First-principles data

compound & space group & system & expt. & functional & remark & result \\
\hline
Pb7STe6 & R-3m, rhombohedral & - & - & r2SCAN meta-GGA & - & a-axis length 4.564 Å; lattice parameter c 78.17 Å; volumetric mass density 7.944 g/cm3; ⟨dNN⟩ 3.212 Å \\
In2Hf3N4 & P-3m1, trigonal & - & - & r2SCAN meta-GGA & - & volumetric mass density 11.20 g/cm3; ⟨dNN⟩ 2.279 Å; a-axis length 3.241 Å; lattice parameter c 13.38 Å; ⟨dNN⟩ (In site, 6-fold coordination) 2.336 Å \\
CdMoF6 & R-3 & -1.6% biaxial strain in the (0001) plane & - & PET-OMat-S (machine-learned potential) & doubtful: it relaxed to a cell whose proportions differ from the given one's by over 8% & strain energy per atom 0.193 meV per atom; average in-plane stress (tensile positive) -0.111 GPa \\
indium nitride & R3m, rhombohedral & - & - & MVS & - & harmonic average of the effective mass of holes over crystal directions 0.117 m0 \\
La3Cu2Ga4 & C2/m, monoclinic & - & - & PET-MAD-S 1.6 (machine-learned potential) & - & formation enthalpy -0.61 eV/atom \\
Sr2ZrPdO6 & P4/mmm, tetragonal & P4/mmm chemical order, 33% hetero-pairs & - & r2SCAN meta-GGA & - & volumetric mass density 5.806 g/cm3; ⟨dNN⟩ 2.161 Å \\
SrCa3Cu4 & P3m1 & +1% uniaxial strain along [1-100] & - & HSEsol & - & electronic DOS in a window of about ±0.2 eV centered on the Fermi energy 0.434 states/eV per atom \\
AgZn5 & Cmmm, orthorhombic & (001) in-plane biaxial strain of -1.2% & - & PET-OMat-S (machine-learned potential) & - & atomic volume 15.3 Å³/atom \\
Ge2H7NS & Cc, monoclinic & - & - & B1WC & - & calculated bandgap energy 3.93 eV \\
CrHfCN & Imma & - & - & GAM & doubtful: it includes the strain energy of another functional's geometry & energy relative to the I-4m2 ordering -14.32 meV per atom \\
tungsten diselenide & P21/m, monoclinic & - & - & TASK & doubtful & electronic DOS in a window of about ±0.2 eV centered on the Fermi energy 0.117 states/eV per atom \\
lithium hexafluorogermanate & P321, trigonal & - & - & HSE06 hybrid DFT & doubtful: it includes the strain energy of another functional's geometry & formation enthalpy -2.86 eV/atom \\
EuRh2 & Fd-3m & - & volume 17.73 Å³/atom (diffraction) & r2SCAN meta-GGA & - & atomic volume 18.2 Å³/atom \\
Se2Te & C2 & - & - & BLYP+D3 & - & conduction-band effective mass 0.11 m0 \\
La2O2Te & I4/mmm & - & - & HSE06 hybrid DFT & - & calculated bandgap energy 2.86 eV \\
MgZnSe2 & P-6m2, hexagonal & - & - & DFT (PBEsol) & - & formation enthalpy -0.81 eV/atom \\
YMnSb2 & P4/nmm, tetragonal & - & - & PBEsol+DMFT & - & largest screened d-shell local moment in the paramagnetic phase 3.422 Bohr magnetons; largest equal-time local magnetic moment of any d shell 3.586 Bohr magnetons \\
AuSn & R-3m, rhombohedral & - & - & DFT (PBEsol) & - & K0 71 GPa \\
pyrite-type GeN2 & - & - & - & r2SCAN meta-GGA & - & conduction-band effective mass 0.51 m0 \\
FeAg3F7 & Cmmm, orthorhombic & - & - & AM05 & doubtful: it includes the strain energy of another functional's geometry & formation enthalpy -1.54 eV/atom \\
Pd5Bi & Cmme & +2.25% uniaxial strain along [100] & - & HSE06 hybrid DFT & - & calculated bandgap energy 0.00 eV \\
Nb2Ir3Zn & P4/mmm, tetragonal & same cell size and shape as Mn2Ir3Zn & - & vdW-DF-cx & - & electronic DOS in a window of about ±0.2 eV centered on the Fermi energy 0.700 states/eV per atom \\
Hf2NiSi2 & C2/m, monoclinic & - & - & AM05 & doubtful: it includes the strain energy of another functional's geometry & formation enthalpy -0.97 eV/atom \\
BaCa3Mg4Bi4H4 & I4mm & - & - & r2SCAN meta-GGA & - & volumetric mass density 5.337 g/cm3; ⟨dNN⟩ 2.670 Å; a-axis length 6.379 Å; lattice parameter c 18.27 Å; ⟨dNN⟩ (Bi site, 4-fold coordination) 2.924 Å \\